crystal	symmetry	functional	result	measured
CdCl2	R-3m	rev-vdW-DF2	modulus of rigidity (Hill average) 10.66 GPa; Young's modulus (Voigt–Reuss–Hill average) 27.62 GPa; C11 54.91 GPa; C12 21.45 GPa; C13 11.59 GPa	-
AlAsBN	Pmc21	MACE-MPA-0 (machine-learned potential)	modulus of rigidity (Hill average) 37.02 GPa; Young's modulus (Voigt–Reuss–Hill average) 98.19 GPa; Poisson's ratio ν_H in the Hill approximation 0.326; longitudinal sound speed in the polycrystalline material 5.982 km/s; transverse sound velocity v_t of the polycrystalline aggregate 3.038 km/s; Θ_D (elastic) 429.8 K	-
Ru2NiSi6	Immm	SevenNet-l3i5 (machine-learned potential)	modulus of rigidity (Hill average) 37.38 GPa; Young's modulus (Voigt–Reuss–Hill average) 104.5 GPa	-
ordered Sn0.375Si0.625	Pmm2	PBEsol	modulus of rigidity (Hill average) 36.57 GPa; Young's modulus (Voigt–Reuss–Hill average) 92.90 GPa; Poisson's ratio ν_H in the Hill approximation 0.270; empirically estimated Vickers hardness 5.521 GPa; longitudinal sound speed in the polycrystalline material 5.298 km/s; transverse sound velocity v_t of the polycrystalline aggregate 2.972 km/s	-
B2 LiMg	Pm-3m	SevenNet-0 (machine-learned potential)	modulus of rigidity (Hill average) 10.84 GPa; Young's modulus (Voigt–Reuss–Hill average) 28.80 GPa; C11 33.38 GPa; C12 25.12 GPa; C44 20.22 GPa	-
ordered PbTe0.5S0.5	P4/mmm	SevenNet-l3i5 (machine-learned potential)	modulus of rigidity (Hill average) 19.77 GPa; Young's modulus (Voigt–Reuss–Hill average) 50.94 GPa; C11 67.57 GPa; C12 42.19 GPa; C13 11.18 GPa; C33 97.16 GPa	-
open-framework Si (Si24)	-	SCC-DFTB (tight binding)	modulus of rigidity (Hill average) 49.57 GPa; Young's modulus (Voigt–Reuss–Hill average) 124.5 GPa; ΔE relative to C2/m 31.23 meV per atom; Poisson's ratio ν_H in the Hill approximation 0.256; empirically estimated Vickers hardness 7.485 GPa	Si (Fd-3m): shear modulus 66.6 GPa (isotropic aggregate from single-crystal elastic constants), Young's modulus 160 GPa (300 K, nominal value), Poisson's ratio 0.23 (polycrystal), microindentation hardness 1150 kgf/mm²
Fe5IrRh4	P4/m	MACE-MPA-0 (machine-learned potential)	modulus of rigidity (Hill average) 56.75 GPa; Young's modulus (Voigt–Reuss–Hill average) 155.6 GPa; C11 288.5 GPa; C12 126.8 GPa; C13 187.4 GPa; C33 229.2 GPa	-
MoSiC2	P63mc	PET-OMat-S (machine-learned potential)	modulus of rigidity (Hill average) 74.16 GPa; Young's modulus (Voigt–Reuss–Hill average) 197.9 GPa; C11 301.2 GPa; C12 161.6 GPa; C13 114.2 GPa; C33 415.1 GPa	-
anatase HfO2	-	PBE	modulus of rigidity (Hill average) 47.62 GPa; Young's modulus (Voigt–Reuss–Hill average) 131.2 GPa; ΔE relative to P42/nmc -57.61 meV per atom; Poisson's ratio ν_H in the Hill approximation 0.378; longitudinal sound speed in the polycrystalline material 5.466 km/s	HfO2 (P21/c): shear modulus 109.2 GPa (powder, sonic resonance at room temperature); HfO2 (monoclinic, P21/c): Young's modulus 246 GPa (ceramic, 298 K); HfO2 (phase not stated): Poisson's ratio 0.2
Li8O6Sn	P63cm	PET-OMat-S (machine-learned potential)	modulus of rigidity (Hill average) 41.89 GPa; Young's modulus (Voigt–Reuss–Hill average) 104.8 GPa; C11 121.5 GPa; C12 51.68 GPa; C13 41.43 GPa; C33 118.2 GPa	-
Ir2Sn2Tl	P-3m1	PET-OMat-S (machine-learned potential)	modulus of rigidity (Hill average) 30.58 GPa; Young's modulus (Voigt–Reuss–Hill average) 84.21 GPa; C11 160.3 GPa; C12 91.53 GPa; C13 104.0 GPa; C33 118.3 GPa	-
InN	P63/mmc	MACE-MPA-0 (machine-learned potential)	modulus of rigidity (Hill average) 45.89 GPa; Young's modulus (Voigt–Reuss–Hill average) 126.2 GPa; relative energy vs. the wurtzite polymorph 376.6 meV per atom; Poisson's ratio ν_H in the Hill approximation 0.375	-
ordered Ga0.5Al0.5N	P3m1	SevenNet-l3i5+D3(BJ) (machine-learned potential)	modulus of rigidity (Hill average) 103.9 GPa; Young's modulus (Voigt–Reuss–Hill average) 263.9 GPa; C11 343.8 GPa; C12 138.2 GPa; C13 97.67 GPa; C33 363.6 GPa	-
GaLaPb	P63/mmc	MACE-MPA-0 (machine-learned potential)	modulus of rigidity (Hill average) 14.56 GPa; Young's modulus (Voigt–Reuss–Hill average) 39.90 GPa; C11 68.39 GPa; C12 52.99 GPa; C13 38.66 GPa; C33 65.62 GPa	-
PF5	I4/m	PBE+D3(BJ)	modulus of rigidity (Hill average) 9.07 GPa; Young's modulus (Voigt–Reuss–Hill average) 22.83 GPa; C11 8.02 GPa; C12 6.82 GPa; C13 4.22 GPa	-
diamond-cubic Ge	Fd-3m	GFN1-xTB (tight binding)	modulus of rigidity (Hill average) 32.89 GPa; Young's modulus (Voigt–Reuss–Hill average) 85.22 GPa; C11 104.1 GPa; C12 52.16 GPa; C44 38.54 GPa; Poisson's ratio ν_H in the Hill approximation 0.295	shear modulus 54.5 GPa (isotropic aggregate from single-crystal data), Young's modulus 131.6 GPa (isotropic aggregate from single-crystal data), C11 129.2 GPa (diamond, single crystal), C12 48 GPa (diamond), C44 67.7 GPa (diamond structure, 298 K), Poisson's ratio 0.28
PtFe5	Cmmm	MACE-MPA-0 (machine-learned potential)	modulus of rigidity (Hill average) 74.15 GPa; Young's modulus (Voigt–Reuss–Hill average) 197.7 GPa	-
cubic O3W	-	PET-OMAD-S (machine-learned potential)	modulus of rigidity (Hill average) 125.0 GPa; Young's modulus (Voigt–Reuss–Hill average) 318.3 GPa; ΔE relative to P4/nmm 16.83 meV per atom	-
ordered Si0.3Ge0.7	Cm	PET-MAD-S 1.6 (machine-learned potential)	modulus of rigidity (Hill average) 43.38 GPa; Young's modulus (Voigt–Reuss–Hill average) 108.1 GPa; Poisson's ratio ν_H in the Hill approximation 0.246; empirically estimated Vickers hardness 6.551 GPa; longitudinal sound speed in the polycrystalline material 5.365 km/s; transverse sound velocity v_t of the polycrystalline aggregate 3.113 km/s	-
AsIn3P2	P3m1	LDA	modulus of rigidity (Hill average) 31.78 GPa; Young's modulus (Voigt–Reuss–Hill average) 82.27 GPa; C11 115.7 GPa; C12 45.82 GPa; C13 38.26 GPa; C33 123.6 GPa	-
CSi7	P-4m2	SevenNet-0 (machine-learned potential)	modulus of rigidity (Hill average) 41.52 GPa; Young's modulus (Voigt–Reuss–Hill average) 109.3 GPa; C11 138.0 GPa; C12 66.48 GPa; C13 83.05 GPa; C33 159.6 GPa	-
CoOPdSe	R3m	CHGNet 0.3.0 (machine-learned potential)	modulus of rigidity (Hill average) 10.64 GPa; Young's modulus (Voigt–Reuss–Hill average) 30.18 GPa; C11 64.12 GPa; C12 50.15 GPa; C13 50.80 GPa; C33 165.1 GPa	-
LiAg7	Fm-3m	PET-OMAD-S (machine-learned potential)	modulus of rigidity (Hill average) 36.45 GPa; Young's modulus (Voigt–Reuss–Hill average) 97.61 GPa; C11 129.4 GPa; C12 86.74 GPa; C44 52.22 GPa; Poisson's ratio ν_H in the Hill approximation 0.339	-